DFT results

When Pt (platinum) in Fm-3m is calculated with EAM (force field), the bulk modulus is 281 GPa. In the lab, it shows a bulk modulus of 277 GPa (fcc).

When Co1 Cu2 Ni2 in R3m is calculated with EAM (force field), the bulk modulus is 149 GPa.

We ran r2SCAN on L12 TiAl3 in Pm-3m and found that its bulk modulus is 116 GPa. In the lab, TiAl3 (tI8, I4/mmm) shows a bulk modulus of 105.6 GPa (polycrystal, average of single-crystal constants).

When fcc ruthenium metal is calculated with PW91, the bulk modulus is 307 GPa. Measurements on Ru (P63/mmc) find a bulk modulus of 320.8 GPa (298 K, isothermal).

We ran SevenNet-l3i5+D3(BJ) (machine-learned potential) on B1 Ba1 Cl2 Ga1 O3 in P63/m and found that its bulk modulus is 43 GPa.

We ran PBEsol on Hf2 O6 Sn1 Sr1 in P4/mmm and found that its bulk modulus is 179 GPa.

We ran PBE+D3(BJ) on ZrS2 (zirconium(IV) sulfide) in P63mc and found that its bulk modulus is 39 GPa. Experimentally, ZrS2 (P-3m1) has a bulk modulus of 32.7 GPa (powder, synchrotron XRD without pressure medium).

We ran PBE on fluorite-type cobalt disilicide and found that its bulk modulus is 179 GPa. In the lab, CoSi2 (Fm-3m) shows a bulk modulus of 158 GPa (298 K, 660 A film on Si(100), from fitted C11 and C12, Brillouin scattering).

We ran PET-OMat-S (machine-learned potential) on cubic Laves phase ZrMo2 and found that its bulk modulus is 183 GPa. Measurements on it find a bulk modulus of 200.4 GPa (longitudinal and transverse sound velocities).

When CdCl2 (cadmium(II) chloride) in I-42d is calculated with MACE-MPA-0 (machine-learned potential) (remark: doubtful: it relaxed to a cell whose proportions differ from the given one's by over 8%), the bulk modulus is 5 GPa.

When trirutile zinc tantalate is calculated with SevenNet-l3i5 (machine-learned potential), the bulk modulus is 183 GPa.

We ran RPBE on Al2 Ni1 in Immm and found that its bulk modulus is 131 GPa.

We ran PBEsol on B2 VMn and found that its bulk modulus is 264 GPa.

When wurtzite HgTe in P63mc is calculated with PET-OMAD-S (machine-learned potential), the bulk modulus is 38 GPa. Measurements on HgTe (F-43m) find a bulk modulus of 42.3 GPa.

When Pb1 S1 Se1 Sn1 in Pmm2 is calculated with PBE, the bulk modulus is 40 GPa.

We ran PBE on YTaO4 in I41md and found that its bulk modulus is 176 GPa.

When w-indium(III) nitride is calculated with PBEsol, the bulk modulus is 138 GPa. Experimentally, InN (P63mc) has a bulk modulus of 126 GPa (powder).

We ran LAK on cubic perovskite lead metastannate in Pm-3m and found that its bulk modulus is 168 GPa.

When CrB2 (chromium diboride) in P63/mmc is calculated with PBEsol, the bulk modulus is 300 GPa. In experiments on CrB2 (P6/mmm), the bulk modulus is 230 GPa (powder, high-pressure X-ray diffraction).

We ran MS2 on CsCl-type potassium iodide and found that its bulk modulus is 14 GPa. When it is measured, the bulk modulus is 10.1 GPa (CsCl structure, high-pressure phase, equation-of-state fit extrapolated to zero pressure, high-pressure X-ray diffraction).

When As2 Ga2 In1 Sb1 in P3m1 is calculated with PBE+D3(BJ), the bulk modulus is 53 GPa.

We ran SevenNet-0 (machine-learned potential) on Ag1 H2 K1 O2 in Pma2 and found that its bulk modulus is 25 GPa.

We ran MACE-MPA-0+D3(BJ) (machine-learned potential) on ordered InSe0.25S0.75 in P-3m1 (ordering with P-3m1 symmetry, 17% of pairs unlike) and found that its bulk modulus is 37 GPa.

When chalcopyrite cadmium tin arsenide in I-42d is calculated with PET-OMat-S (machine-learned potential), the bulk modulus is 42 GPa.